When Ta5CN4 in R-3m (at 3 gigapascals) is calculated with SOGGA11, the computed band gap is 0.00 eV.
When U2RhMg8 in P4/mmm is calculated with PBEsol, the computed band gap is 0.00 eV.
When Ba3SiO5 in I4/mcm is calculated with LDA, the computed band gap is 3.42 eV.
We ran r2SCAN0 on CuGeF4 in C2/c and found that its computed band gap is 4.88 eV.
We ran GW (G0W0@r2SCAN) on 4H-SiC in P63mc (+3% shear strain between [1-100] and [11-20]) and found that its computed band gap is 3.06 eV. Experiment gives unstrained SiC (4H, P63mc) a band gap of 3.3 eV (indirect).
When V3CuN in Pm-3m is calculated with TASK, the computed band gap is 0.00 eV.
We ran HSE06 on GeC in R3m (on the lattice of SiC) and found that its computed band gap is 2.72 eV.
When ScAl2Ga2N5 in I-4m2 (+1% equibiaxial strain in (001)) is calculated with HSE06, the computed band gap is 3.73 eV.
We ran HSE06 on BaAl4O7 in C2/c (+1.2% uniaxial strain parallel to [001]) and found that its computed band gap is 5.50 eV.
When SrPtAl2 in P2_1/m (cell parameters taken from SrFeAl2) is calculated with r2SCAN+rVV10, the computed band gap is 0.00 eV.
We ran rev-vdW-DF2 on Sb2S7 in P-1 (biaxially strained by -3% in the (001) plane, cell otherwise fixed) and found that its computed band gap is 0.78 eV.
When BeCd3S2Se2 in R3m (on the lattice of BeZn3S2Se2) is calculated with TPSSh, the computed band gap is 2.28 eV.
We ran HSE06+D3 on C8H8O2Se2 in P-1 (cell parameters taken from C8H8O2S2) and found that its computed band gap is 1.76 eV.
When Pb2FeTaO6 in Pmm2 (under uniaxial strain of +2% in the [001] direction, other dimensions fixed) is calculated with HSE12s (remark: not the ground state), the computed band gap is 2.94 eV.
We ran HSE06 on Ba2Mg2Sb3 in C2/m (+1% uniaxial strain along [001]) and found that its computed band gap is 0.75 eV.
When CdHg2ZnTe4 in R3m (cell parameters taken from MgHg2ZnTe4) is calculated with HSE06, the computed band gap is 0.73 eV.
We ran HSE06 on Hg3Zn2Te5 in R-3m and found that its computed band gap is 0.00 eV.
When Pb2Ti4O9F2 in C2/m (-2% equibiaxial strain in (010)) is calculated with PBEsol, the computed band gap is 2.25 eV. When unstrained Pb2Ti4O9F2 (C2/m) is measured, the optical gap is 3.0 eV (at an unstated temperature, by diffuse reflectance spectroscopy).
When Cd2AlIn3S8 in R-3m is calculated with PBEsol+D3(BJ), the computed band gap is 1.36 eV.
We ran r2SCAN+D3(BJ) on V2Se3 in C2/m and found that its computed band gap is 0.00 eV.
We ran evGW@r2SCAN on ScInO3 in Pmn2_1 and found that its computed band gap is 4.10 eV.
When Zn3Cd2S2Te3 in Cm is calculated with HSE06, the computed band gap is 1.48 eV.
When Mn2C in P6_3/mmc is calculated with revTPSS, the computed band gap is 0.00 eV.
When Zr4SnC2Se in P-6m2 (biaxially strained by -2.25% in the (0001) plane, cell otherwise fixed) is calculated with HSE03, the computed band gap is 0.00 eV.